Computed values

- rutile MnF2 in P42/mnm, no. 136: PBEsol volume 13 Å³ per atom [experiment: volume 13.11 Å³/atom (diffraction)]
- delta-NbNi3, (010) plane strained biaxially by -1.2%: r²SCAN volume 12 Å³ per atom [experiment: unstrained NbNi3 (Pmmn): volume 12.44 Å³/atom (diffraction)]
- SnSe2, 2D slab, under an in-plane biaxial strain of +1.2%: revPBE E_vac − E_CBM 5.2 eV
- TiAl in P-6m2, no. 187: EAM (force field) (remark: without LO-TO splitting) highest-frequency Γ mode without LO–TO splitting 278 cm-1
- GaSb11 in Cm, no. 8: PET-MAD-S 1.6 (machine-learned potential) ΔEf 0.0 eV/atom
- Fe3Co2Ni7 in Amm2, no. 38: MEAM (force field) bulk modulus B0 193 GPa
- In2TeP in Imma, no. 74, external pressure of 4 GPa: r2SCAN+D3(BJ) density of states N(E) averaged over approximately EF ± 0.2 eV 0.176 states/eV per atom
- fluorite-type CoSi2, (001) plane strained biaxially by -1.6%: r²SCAN volume 12 Å³ per atom [experiment: unstrained CoSi2 (Fm-3m): volume 12.87 Å³/atom (diffraction)]